Compound & Symmetry & Case & Theory & Remark & Result & lab value \\
\hline
scheelite-type NaO$_4$I & - & -1.5% equibiaxial strain in (001) & GGA-PBE & - & ε$_⊥$ (normal to the (001) plane) 1.476 % & - \\
In2GaAs3 & P3m1 & +1.5% biaxial strain in the (0001) plane & r2SCAN+D4 & - & volume 27 Å3/atom & - \\
GeSi$_5$C$_5$Sn & #146 & -1% equibiaxial strain in (0001) & MS2 & - & direction-averaged hole mass m$_h$ (harmonic mean) 0.608 mₑ; energy relative to the unstrained structure 4.083 meV per atom; mean biaxial stress (tension positive) -5.004 GPa & - \\
Li$_2$TiF$_6$ & #136 & uniaxially strained by -1.5% along [100] & LDA & - & energy relative to the unstrained structure 0.459 meV per atom; uniaxial stress (tension positive) -0.739 GPa & - \\
ordered Sc$_{0.5}$Al$_{0.5}$N & #123 & +0.8% equibiaxial strain in (100) & HSE06 & - & calculated band gap 1.8 eV & - \\
NiAs-type BaO & P63/mmc & +1% biaxial strain in the (0001) plane & GW (G0W0 from PBEsol) & - & calculated band gap 3.6 eV & unstrained BaO (Fm-3m): band gap 3.95 eV \\
Ti3Mo3C2N4 & P-3m1 & - & GGA-PBEsol & - & lowest q = 0 optical phonon frequency ν$_{opt}$ (minus sign if imaginary) 81.26 1/cm & - \\
SnSi$_2$O$_6$ & #21 & - & r²SCAN & - & calculated band gap 4.0 eV & - \\
Bi$_2$Sb$_2$SeTe$_5$ & - & two-dimensional crystal & optB86b-vdW & doubtful & valence band maximum below the vacuum level 5.2 eV & - \\
Ga2AlAs3 & P3m1 & +1.2% biaxial strain in the (0001) plane & PW91 & - & electron effective mass m* 0.05 mₑ & - \\
TiCo$_2$Ta & #123 & - & rSCAN & - & net magnetic moment μ 0.0 μ_B/atom & - \\
InS & - & two-dimensional crystal, in-plane uniaxial ε = +3.2%, ⊥ shortest lattice translation & GGA-PBEsol & - & energy relative to the unstrained structure 5.573 meV per atom; in-plane uniaxial stress (+ tensile, − compressive) 1.766 N/m & - \\
Li$_2$VNbO$_6$ & #148 & - & TPSS & doubtful & electron effective mass m* 0.58 mₑ & - \\
AlBN2 & P3m1 & +2% biaxial strain in the (0001) plane, other dimensions held & GLLB-SC & - & direction-averaged hole mass m$_h$ (harmonic mean) 0.971 mₑ & - \\
PbCl2-type ThO$_2$ & - & - & LDA & - & ΔE$_f$ -4.2 eV per atom & ThO2 (fluorite, Fm-3m): formation enthalpy -293 kcal/mol (298 K) \\
V$_3$MoNi$_8$ & #12 & +2.4% shear, axes [001] and [010] & GGA-PBEsol & - & DOS within ~0.4 eV of E$_F$ 0.805 states/eV per atom; energy relative to the unstrained structure 2.943 meV per atom; shear stress component 3.518 GPa & - \\